Task: estimate the SG4 result for BiCs2PdSb in Amm2 (1 + 1 superlattice).
Answer: volume 38.9 Å³/atom

Task: estimate the SevenNet-l3i5 (machine-learned potential) result for titanium(III) nitride in P-62m.
Answer: volume 10.6 Å³/atom
Measurements on TiN (Fm-3m) find a volume of 9.51 Å³/atom (diffraction).

Q: What does PBEsol give for Rb2TiCl5 in P4/mmm?
A: The volume is 29.7 Å³/atom.

Q: What does HSE06 give for SSeSn in Pc (2 + 2 superlattice)?
A: The volume is 31.7 Å³/atom.

Task: estimate the PET-OMat-S (machine-learned potential) result for Ni3V in Pmmn.
Answer: volume 11.2 Å³/atom
Experiment gives Ni3V (I4/mmm) a volume of 11.31 Å³/atom (diffraction).

Task: estimate the PBEsol+D3(BJ) result for SnSb in Pmma (1 + 1 superlattice).
Answer: volume 26.2 Å³/atom
Experiment gives SnSb (Fm-3m) a volume of 28.79 Å³/atom (diffraction).

Q: What does PBEsol give for Ba2O6PbSn in P4/mmm (1 + 1 superlattice)?
A: The volume is 14.8 Å³/atom.

Q: What does HSE06 give for Ti2GaO in P63/mmc?
A: The volume is 12.6 Å³/atom.

Q: What does PBEsol give for ordered Mo0.5W0.5Al5 in P321 (2 + 2 superlattice)?
A: The volume is 15.1 Å³/atom.

Task: estimate the PBEsol result for AlGaGeLaZn in P4mm (1 + 1 superlattice).
Answer: volume 19.5 Å³/atom

Q: What does r2SCAN give for CoGeMn in P63/mmc (remark: doubtful)?
A: The volume is 12.7 Å³/atom.

Q: What does BEEF-vdW give for 1T-zirconium(IV) telluride in P-3m1?
A: The volume is 32.1 Å³/atom.

Task: estimate the PBEsol result for AsBiInP in P3m1 (3 + 3 superlattice).
Answer: volume 23.3 Å³/atom

Task: estimate the r2SCAN result for Ba2CaMgPb2 in P21/c (2 + 2 superlattice).
Answer: volume 36.2 Å³/atom

Q: What does r2SCAN give for CuNi5Sb2 in R-3m?
A: The volume is 12.8 Å³/atom.

Task: estimate the PET-OMat-S+D3(BJ) (machine-learned potential) result for Ca2MoSeO8 in P2/c (2 + 2 superlattice).
Answer: volume 12.8 Å³/atom

Q: What does MACE-MPA-0 (machine-learned potential) give for ordered RhAl0.5In0.5 in Fm-3m (1 + 1 superlattice)?
A: The volume is 15.3 Å³/atom.

Task: estimate the PET-OMAD-S (machine-learned potential) result for NbVMo2B4 in Amm2.
Answer: volume 10.1 Å³/atom

Q: What does PBEsol give for ordered Al0.5Ga0.5N in P-4m2 (3 + 3 superlattice)?
A: The volume is 10.9 Å³/atom.

Q: What does PBEsol give for Au3CaGa in I4mm?
A: The volume is 20.4 Å³/atom.
Measurements on Au3CaGa (Pa-3) find a volume of 18.77 Å³/atom (273 K, diffraction).

Task: estimate the PBEsol result for Ag3Pt in Pm-3m.
Answer: volume 16.1 Å³/atom

Task: estimate the HSE06 result for CaIrPtGe2 in P4/nmm.
Answer: volume 18.2 Å³/atom

Task: estimate the MACE-MPA-0 (machine-learned potential) result for CLaNbSi2V in P4/mmm (2 + 2 superlattice).
Answer: volume 16.7 Å³/atom

Q: What does r2SCAN give for ordered AlAs0.5P0.5 in P-6m2 (3 + 3 superlattice)?
A: The volume is 17.0 Å³/atom.